First-principles data

Within r2SCAN+rVV10, tetragonal Rb<sub>2</sub>SbCl<sub>5</sub> (space group I4mm) is found to have an ε<sub>s</sub> of 6.8.
tetragonal Li<sub>5</sub>N<sub>2</sub>H<sub>2</sub>Br (space group I4/mmm) was studied in r²SCAN, where its net spin moment equals 0.00 μB/atom.
NiRhP3S (space group Pc) was studied in r²SCAN, where its net spin moment equals 0.00 μB/atom.
Within r²SCAN, ZrMo3Tc4 (space group Im-3m) is found to have a mass per unit volume of 10.28 g/cm3, a signed distance to the hull of all other phases (positive above) of 66 meV/atom, a cohesive energy per atom of 6.04 eV atom⁻¹ and a Fermi-level density of states of 0.78 per eV per atom.
Experimentally, MgTe (P63mc) has a volume of 32.42 Å³/atom (diffraction). Within HSE06+D3, tetragonal magnesium telluride MgTe (space group P4/nmm) is found to have an atomic volume of 27.2 Å³/atom.
Y2CBr2 (space group P-3m1) was studied in perturbation theory (r2SCAN), where its ε<sub>∞</sub> used in AMSET equals 6.7.
MgGaBi3Te (space group P-3m1) was studied in rev-vdW-DF2, where its mass per unit volume equals 7.07 g/cm3, its signed distance to the hull of all other phases (positive above) equals 105 meV/atom and its Fermi-level density of states equals 0.14 per eV per atom.
Within r²SCAN, tetragonal silver copper sulfide AgCu<sub>5</sub>S<sub>4</sub> (space group P-4) is found to have a mass per unit volume of 5.71 g/cm3, a cohesive energy per atom of 3.64 eV atom⁻¹ and a Fermi-level density of states of 0.80 per eV per atom.
Within r²SCAN, monoclinic Pt<sub>2</sub>O<sub>3</sub>F<sub>2</sub> (space group C2/m) is found to have a calculated band gap of 0.00 eV.
Within optB86b-vdW, tetragonal K<sub>2</sub>HgI<sub>2</sub>F<sub>2</sub> (space group I4/mmm) is found to have a mass per unit volume of 4.86 g/cm3 and a signed distance to the hull of all other phases (positive above) of 86 meV/atom.
cubic intermetallic Pt<sub>2</sub>CuZn (space group Fm-3m) was studied in r²SCAN, where its modulus of rigidity (G) equals 65 GPa and its tensile modulus equals 175 GPa.
Within r²SCAN, cubic intermetallic ScRh<sub>3</sub>Be (space group Pm-3m) is found to have a calculated band gap of 0.00 eV.
Within r²SCAN, cubic intermetallic Mg<sub>2</sub>ZnIn (space group Fm-3m) is found to have a net spin moment of 0.00 μB/atom.
Within HSE06, rhombohedral thallium lead oxide Tl<sub>4</sub>PbO<sub>3</sub> (space group R-3m) is found to have a calculated band gap of 0.80 eV.
monoclinic rubidium sodium niobium oxide RbNaNb<sub>2</sub>O<sub>6</sub> (space group Pm) was studied in G₀W₀@r2SCAN, where its min. E<sub>g</sub>^dir (G0W0, r2SCAN start) equals 4.12 eV and its E<sub>g</sub>,dir − E<sub>g</sub> (G0W0 on r2SCAN) equals 0.38 eV.
Within perturbation theory (r2SCAN), orthorhombic GeP<sub>2</sub> (space group Pbam) (temperature: 300, bands: hse06, carriers: holes, doping: 19) is found to have an ε<sub>∞</sub> used in AMSET of 8.7.
rhombohedral As<sub>2</sub>Te<sub>2</sub>Se (space group R-3m) (temperature: 600, doping: 20) was studied in r²SCAN, where its calculated bandgap used in the calculation (negative if the bands overlap) equals 0.42 eV.
tetragonal scandium zirconium sulfide Sc<sub>2</sub>ZrS<sub>4</sub> (space group P4/mmm) was studied in r²SCAN, where its mass per unit volume equals 3.74 g/cm3, its signed distance to the hull of all other phases (positive above) equals 109 meV/atom, its cohesive energy per atom equals 5.64 eV atom⁻¹ and its Fermi-level density of states equals 0.27 per eV per atom.
Within PBEsol, tetragonal intermetallic Mg<sub>2</sub>Ru<sub>2</sub>Al (space group I4/mmm) (remark: the magnetic order is undecided) is found to have a max. atomic moment of 0.32 μ_B, a magnetic polarization J of 0.11 T, a Fermi-level spin polarization magnitude of 6 % and a magnetic energy difference ΔE = E<sub>other</sub> − E<sub>FM</sub> (lowest-energy other order) of 0.0 meV per magnetic atom.
Within anisotropic Eliashberg theory in r2SCAN, tetragonal strontium nickel nitride SrNiN (space group P4<sub>2</sub>/mmc) is found to have an anisotropic Eliashberg T<sub>c</sub> (r2SCAN) of 0.0 K.
TlHg5Cl11 (space group C2/m) was studied in r2SCAN+rVV10, where its net spin moment equals 0.00 μB/atom.
tetragonal indium tin bromide InSn<sub>2</sub>Br<sub>5</sub> (space group I4/mcm) was studied in optB86b-vdW, where its atomic volume equals 30.1 Å³/atom.
monoclinic NaClO<sub>2</sub> (space group C2/c) was studied in HSE06, where its calculated band gap equals 4.25 eV.
Within rev-vdW-DF2, monoclinic mercury oxide Hg<sub>2</sub>O (space group C2/c) is found to have a mass per unit volume of 11.71 g/cm3 and a signed distance to the hull of all other phases (positive above) of 30 meV/atom.
Within PBEsol, rhombohedral lithium beryllium silicide Li<sub>2</sub>BeSi (space group R-3m) is found to have a ρ(300 K) for 8 nm × 8 nm wire of 41.8 μΩ-cm.
When HgCrO4 (monoclinic) is measured, the density is 6.06 g/cm³ (298 K). HgCrO4 (space group C2/c) was studied in r2SCAN+rVV10, where its mass per unit volume equals 6.49 g/cm3 and its cohesive energy per atom equals 3.99 eV atom⁻¹.
Experiment gives BiSBr (Pnma) a density of 6.83 g/cm³ (298 K, X-ray). demicheleite-(Br) (BiSBr) (space group Pnma) was studied in rev-vdW-DF2, where its mass per unit volume equals 6.47 g/cm3 and its signed distance to the hull of all other phases (positive above) equals -32 meV/atom.
Within r2SCAN, of the electrons alone, at long wavelengths, tetragonal TlPb<sub>2</sub>Se<sub>2</sub>Cl (space group I4/mmm) is found to have an index of refraction (n) of 3.230 and a refractive index anisotropy (Δn) of 0.665.
Within r²SCAN, orthorhombic cesium niobium molybdenum oxide CsNbMoO<sub>6</sub> (space group Ima2) is found to have an ε<sub>∞</sub> (r2SCAN) of 4.71.
Measurements on CsCdF3 (Pm-3m) find a density of 5.639 g/cm³ (perovskite (cubic), 298 K, X-ray). cubic perovskite CsCdF3 (space group Pm-3m, cubic) was studied in r²SCAN, where its mass per unit volume equals 5.58 g/cm3 and its signed distance to the hull of all other phases (positive above) equals -22 meV/atom.
Within r²SCAN, tellurite (TeO<sub>2</sub>) is found to have an electron effective mass of 0.59 m₀.
orthorhombic cesium yttrium magnesium telluride CsYMgTe<sub>3</sub> (space group Cmcm) was studied in r²SCAN, where its net spin moment equals 0.00 μB/atom.